Pb3SnSe2S2 [C2/m] by r2SCAN → average volume per atom 27 Å³/atom
RuScK2O6 [No. 38] by r2SCAN → average volume per atom 15 Å³/atom
Na2ThBr5Cl [Cm] by PET-OMat-S+D3(BJ) (machine-learned potential) → average volume per atom 32 Å³/atom
orthorhombic WP2, +1% biaxial strain in the (100) plane by r2SCAN → average volume per atom 15 Å³/atom [measured: unstrained WP2 (Cmc21): volume = 14.64 Å³/atom (diffraction)]
TiSn2Se6 [C2/m], -2% biaxial strain in the (001) plane by rVV10 → average volume per atom 25 Å³/atom
AlGaBSb3 [No. 44] by HSEsol → average volume per atom 25 Å³/atom
Ca3GeO [No. 74], +0.75% biaxial strain in the (001) plane by HSE06 → average volume per atom 21 Å³/atom [measured: unstrained Ca3GeO (Pm-3m): volume = 21.14 Å³/atom (diffraction)]
NiAs-type SnPt, +1.5% biaxial strain in the (0001) plane by HSE06 → average volume per atom 21 Å³/atom [measured: unstrained SnPt (P63/mmc): volume = 19.78 Å³/atom (diffraction)]
NbW2 [C2/m] by PBEsol → average volume per atom 16 Å³/atom
Al4MgAs4Se [No. 160] by r2SCAN → average volume per atom 23 Å³/atom
Rh3WMg2 [No. 123] by SOGGA → average volume per atom 15 Å³/atom
V2Mg3O8 [No. 64], -0.5% biaxial strain in the (001) plane by r2SCAN → average volume per atom 11 Å³/atom
1T-CrTe2 by LDA → average volume per atom 23 Å³/atom
Zn2SnGeN4 [I-4], +0.5% uniaxial strain along [001] by PET-OMat-S+D3(BJ) (machine-learned potential) → average volume per atom 13 Å³/atom
SnPb3O6 [R3] by r2SCAN → average volume per atom 19 Å³/atom
LiNa7O4 [No. 44] by r2SCAN → average volume per atom 15 Å³/atom
CuIr2ScB2 [No. 65] by HSE06 → average volume per atom 12 Å³/atom
Ca4AsSeSCl [No. 119], -1% uniaxial strain along [100] by LDA → average volume per atom 24 Å³/atom
GaV2N [No. 166] by PBEsol → average volume per atom 12 Å³/atom
Ba4PI4Br [No. 12], -1.6% biaxial strain in the (100) plane by PET-OMat-S (machine-learned potential) → average volume per atom 47 Å³/atom
WTiSi4 [No. 22] by HSE12s → average volume per atom 14 Å³/atom
Zn2Au2LaBa [No. 164] by optB88-vdW → average volume per atom 26 Å³/atom
Pd3TeSe5 [No. 156] by HSE06+D3(BJ) → average volume per atom 19 Å³/atom
Ag2LuGaSe4 [I-4] by PBEsol → average volume per atom 26 Å³/atom
CrTiN [No. 129] by r2SCAN → average volume per atom 10 Å³/atom
Ir5Ru [No. 65] by r2SCAN+rVV10 → average volume per atom 14 Å³/atom
monoclinic Ga2O3, -2.4% uniaxial strain along [100] by PBEsol → average volume per atom 10 Å³/atom [measured: unstrained Ga2O3 (C2/m): volume = 10.44 Å³/atom (273 K, diffraction)]
BaPt4Ga [F-43m] by PET-OMat-S (machine-learned potential) → average volume per atom 20 Å³/atom
GaScN2 [No. 166], at 5 GPa by r2SCAN → average volume per atom 10 Å³/atom
ZnTlAlSeS2Te [P1] by r2SCAN+rVV10 → average volume per atom 26 Å³/atom
CaScSe2 [P4/mmm] by PBEsol → average volume per atom 22 Å³/atom
ScGdO2 [No. 166], at 8 GPa by r2SCAN → average volume per atom 16 Å³/atom